Calculated properties

Within DFT-LDA, a H_i⁰ center in 2H graphite (C) (periodic cell with 36 atoms) (remark: doubtful: the moment doesn't fit the electron count, so bands are partly filled on this k-mesh) is found to have a net spin moment of the cell of 0.691 μB and a largest spin moment on one atom of 0.078 μB.
A neutral C interstitial in Mo6PtAl in Pm-3 (32-atom cell) was studied in GGA-PBE, where its largest shift of a host atom equals 0.388 Å.
EuCuAs in P63/mmc, no. 194 was studied in DFT-LDA (remark: doubtful), where its density of states within about 0.4 eV of the Fermi level equals 1.253 states/eV per atom and its spin polarisation near the Fermi level equals 76.13 %.
Within DFT-LDA, the (010) surface of cotunnite (PbCl2) (t_film = 6.7 Å) is found to have an electron affinity of 4.87 eV.
A Ga_Sn center in SnSi3 in P-4m2, no. 115 (substituted fraction x = 1/8) was studied in GGA-PBEsol, where its lattice constant a equals 4.003 Å, its lattice constant c equals 5.727 Å, its mean distance from the doped site to its 4 nearest neighbours equals 2.414 Å and its change in volume per atom equals -1.312 %.
A Te_P center in YAlPAs in Pmm2, no. 25 (substituted fraction x = 1/8) was studied in SevenNet-l3i5 (machine-learned potential), where its substitution energy equals -0.29 eV.
Ga5P4As in Cm was studied in revPBE, where its computed band gap equals 1.41 eV. In the lab, GaP0.8As0.2 (alloy, F-43m) shows a band gap of 2.06 eV (polycrystal, indirect, photovoltaic and luminescence).
A sheet of NbS2 in P-3m1 (1 layer) was studied in PBE+D3(BJ), where its density of states within about 0.2 eV of the Fermi level equals 0.594 states/eV per atom.
An ultrathin sheet of TaWS4 in C2/m, no. 12 (layer count 1) was studied in GGA-PBE, where its work function equals 5.80 eV.
Within MACE-MPA-0 (machine-learned potential), CaPd2Ge2 in I4/mmm, no. 139 is found to have a volume of 19.2 Å³ per atom.
A Br_S center (site 1 of 4) in MoSSe in Cm, no. 8 (25% Br doping) was studied in DFT-LDA (remark: doubtful), where its net spin moment of the cell equals 0.429 μB and its largest spin moment on one atom equals 0.239 μB.
Within GGA-PBE, cubic GeTe is found to have a volume of 27.8 Å³ per atom. Experiment gives GeTe (Fm-3m) a volume of 27.27 Å³/atom (diffraction).
A neutral Mg vacancy (site 2 of 2) in Mg3Zn2O5 in R-3m (40-atom cell, from the pure elements) was studied in MACE-MPA-0 (machine-learned potential), where its formation energy equals 5.63 eV.
HfTaCN in R3m, no. 160 was studied in DFT-LDA, where its lattice constant a equals 3.147 Å and its lattice constant c equals 15.46 Å.
a (010)-oriented Al4P2AsSb surface in Cm, no. 8 (t_film = 8.1 Å) was studied in GGA-PBE, where its surface energy equals 0.64 J/m².
Within r2SCAN+D3(BJ)-ATM, a Hg_Al center in AlAsN2O in Cc, no. 9 (substituted fraction x = 1/6) (remark: doubtful: it includes the strain energy of another functional's geometry) is found to have a substitution energy of 8.06 eV.